{"formula": "Sc3InN4", "sg": "Pmmm", "case": "+4.5% shear, axes [100] and [010]", "xc": "GGA-PBE", "strain energy [meV/atom]": 11.14, "τ_shear [GPa]": 6.648}
{"formula": "Al4HfZrC5", "sg": "R3m", "case": "+1.5% (0001) biaxial strain", "xc": "GGA-PBEsol", "average DOS within approximately ±0.4 eV of the Fermi level [states/eV per atom]": 0.167, "strain energy [meV/atom]": 7.646, "average in-plane stress (tensile positive) [GPa]": 6.776}
{"formula": "BaTi3O6", "sg": "P4/mmm", "xc": "PW91", "theoretical bandgap energy [eV]": 0.0}
{"formula": "Ce2SnSiO8", "sg": "I-4m2", "case": "+2% biaxial strain in the (110) plane", "xc": "SevenNet-0 (machine-learned potential)", "remark": "without LO-TO splitting", "highest optical phonon frequency at Γ [cm^-1]": 801}
{"formula": "HfSSe", "case": "two-dimensional structure, under an in-plane biaxial strain of +1.6%", "xc": "GGA-PBEsol", "strain energy [meV/atom]": 5.319, "average in-plane stress (tensile positive) [N/m]": 1.380}
{"formula": "SnSi5C6", "sg": "P3m1", "case": "uniaxial strain ∥ [0001]: +2.4%, transverse dimensions constant", "xc": "r²SCAN", "theoretical lowest direct band-gap energy E_dir [eV]": 2.349}
{"formula": "LaRh3Co3Sn4", "sg": "P-6m2", "xc": "GGA-PBE", "total magnetic moment per atom [μB/atom]": 0.0}
{"formula": "WC-type NbN", "sg": "P-6m2", "case": "+2% uniaxial strain along [1-100]", "xc": "GGA-PBEsol", "a [Å]": 2.974, "lattice constant c [Å]": 2.848, "ρ_calc [g/cm³]": 8.248, "mean distance to the closest neighbouring atom [Å]": 2.216, "min. N–1NN distance [Å]": 2.216, "longest N bond length in the first coordination shell [Å]": 2.234, "lab value": "unstrained NbN (P-6m2): a = 2.94, c = 2.79 Å (diffraction); unstrained NbN (phase not stated): density 8470 kg/m³"}
{"formula": "RbMgNdHg", "sg": "F-43m", "xc": "PET-OMat-S (machine-learned potential)", "remark": "not the ground state", "formation enthalpy [eV/atom]": 0.1}
{"formula": "GeSiO4", "sg": "Cmmm", "case": "+0.75% [100] uniaxial strain", "xc": "PET-MAD-S 1.6+D3(BJ) (machine-learned potential)", "strain energy [meV/atom]": 0.748, "uniaxial stress (tension positive) [GPa]": 3.707}
{"formula": "V3C2F", "sg": "P-4m2", "case": "+1.2% (001) biaxial strain", "xc": "PET-OMat-S (machine-learned potential)", "atomic volume [Å³/atom]": 11}
{"formula": "La2NiP2Se", "sg": "P-6m2", "xc": "MACE-MPA-0 (machine-learned potential)", "lowest optical phonon frequency at Γ (imaginary shown as negative) [cm^-1]": -86.97}
{"formula": "Hf3SnS8", "sg": "P-3m1", "case": "+3% biaxial strain in the (0001) plane, other dimensions held", "xc": "PBE+D3(BJ)", "direction-averaged hole mass m_h (harmonic mean) [m_e]": 0.772, "average in-plane stress (tensile positive) [GPa]": 4.528}
{"formula": "Fe3Ni5", "sg": "Pm", "xc": "EAM (force field)", "atomic volume [Å³/atom]": 11}
{"formula": "CdSb", "sg": "Pbca", "xc": "DFT-LDA", "longest Cd bond length in the first coordination shell [Å]": 3.038}
{"formula": "marcasite-type FeSe2", "sg": "Pnnm", "case": "uniaxial strain ∥ [010]: +2.4%, transverse dimensions constant", "xc": "GGA-PBEsol", "remark": "doubtful", "strain energy [meV/atom]": 8.694, "uniaxial stress (tension positive) [GPa]": 7.225}